First-principles data

Compound & Space group & System & Functional & Result & experiment \\
\hline
monoclinic C5 Hf2 Mo2 Nb2 & Cm & - & r2SCAN meta-GGA & electronic density of states near the Fermi level (within about 0.4 eV) 0.335 states/eV per atom & - \\
cubic Ge2 Hf1 O6 Ti1 & Fm3̄m & - & HSE06 hybrid DFT & computed band gap E_g 2.93 eV & - \\
cubic Cl6 Cu1 K2 Pb1 & Fm3̄m & - & revPBE & heat of formation -1.34 eV/atom & - \\
tetragonal As2 Fe2 K1 & I4/mmm & - & DFT (PBE) & net spin moment 0.30 μB per atom & - \\
hexagonal Pt1 Si1 & P6₃mc & - & AM05 & average volume per atom 18.9 Å³ per atom & Pt1 Si1 (Pnma): volume 14.79 Å³/atom (diffraction) \\
monoclinic Cd4 S1 Se1 Te2 & Pm & pressurized to 2 GPa & DFT (PBEsol) & lattice constant a 7.115 Å; unit-cell parameter b 4.341 Å; lattice parameter c 7.505 Å; calculated density 5.844 g/cm³; average nearest-neighbour interatomic distance 2.592 Å; min. S–1NN distance 2.491 Å & - \\
WSnO4 & Cmmm & - & PET-OMAD-S (machine-learned potential) & minimum optical phonon frequency ω_min at the Γ point (imaginary modes negative) 133.6 cm^-1 & - \\
monoclinic Al5 In3 Sb8 & Cm & +3% equibiaxial strain in (010) & CHGNet 0.3.0 (machine-learned potential) & strain energy per atom 4.958 meV atom⁻¹; average in-plane stress (σ_xx + σ_yy)/2 (tensile > 0) 0.879 GPa & - \\